DFT results

When CoPtNi4Cu2 [#156] (at 5 gigapascals) is calculated with PBEsol, the magnetic moment is 0.53 μB/atom.
When HgCoAlO4 [#74] is calculated with r²SCAN, the magnetic moment is 0.00 μB/atom.
We ran PBEsol on MnNi3N [#123] and found that its magnetic moment is 0.74 μB/atom.
We ran HSE06 on MgCoO2 [#166] (at 6 gigapascals) and found that its magnetic moment is 0.75 μB/atom.
When Mn2PtNi5 [#47] (+2% uniaxial deformation along [100]) is calculated with WC, the magnetic moment is 1.11 μB/atom.
We ran LDA on TiCo2Ni [P4/mmm] (-0.8% biaxial strain in the (100) plane) and found that its magnetic moment is 0.30 μB/atom.
When MoReSe4 [#187] is calculated with LDA, the magnetic moment is 0.00 μB/atom.
We ran revTPSS on barium manganese arsenide (BaMn2As2) [#139] and found that its magnetic moment is 0.00 μB/atom.
When cubic spinel manganese(II,III) oxide [#227] is calculated with PBE, the magnetic moment is 0.42 μB/atom. Experimentally, Mn3O4 (spinel) has a saturation moment per atom of 0.264 μB.
When K2Fe2Sn2O7 [#2] is calculated with r²SCAN, the magnetic moment is 0.00 μB/atom.
We ran PBEsol on Fe7Co [#229] (-3% uniaxial deformation along [110]) and found that its magnetic moment is 2.25 μB/atom.
When dimanganese arsenide (Mn2As) [#189] (cell parameters taken from Mn2P) is calculated with LAK, the magnetic moment is 1.74 μB/atom.
We ran PBE on BeCo [#221] and found that its magnetic moment is 0.17 μB/atom.
We ran PBEsol on CsFeS2 [#71] ((001)-plane biaxial strain: -1.5%) and found that its magnetic moment is 0.00 μB/atom.
We ran r²SCAN on Mn2SnS4 [#65] ((001)-plane biaxial strain: +2.4%) and found that its magnetic moment is 0.00 μB/atom.
We ran PBEsol on MnFePtNi5 [#71] and found that its magnetic moment is 1.20 μB/atom.
When Mn2Se3 [#148] is calculated with PBEsol, the magnetic moment is 0.00 μB/atom.
We ran LAK on MnCdTe2 [R3m] (remark: not the ground state) and found that its magnetic moment is 1.25 μB/atom.
We ran RPBE on a freestanding sheet of iron(II) iodide (FeI2) and found that its magnetic moment is 1.33 μB/atom.
When spinel nickel chromite [#227] ((001)-plane biaxial strain: +1.5%) is calculated with optB88-vdW, the magnetic moment is 0.57 μB/atom. In the lab, unstrained NiCr2O4 (spinel, Fd-3m) shows a saturation moment per atom of 0.043 μB.
When NiFe [#12] is calculated with PBEsol, the magnetic moment is 1.58 μB/atom. In experiments on NiFe (alloy, Fm-3m), the saturation moment per atom is 1.64 μB (magnetic induction).
We ran RPBE on ordered W0.5Mo0.5Co3 [#187] ((0001)-plane biaxial strain: +1%) and found that its magnetic moment is 0.19 μB/atom.
When RuCo3Si4 [R3] (+1.5% biaxial strain in the (0001) plane) is calculated with r²SCAN, the magnetic moment is 0.25 μB/atom.
When CdNi2O4 [Fd-3m] (spins ferromagnetic) is calculated with r²SCAN, the magnetic moment is 0.29 μB/atom.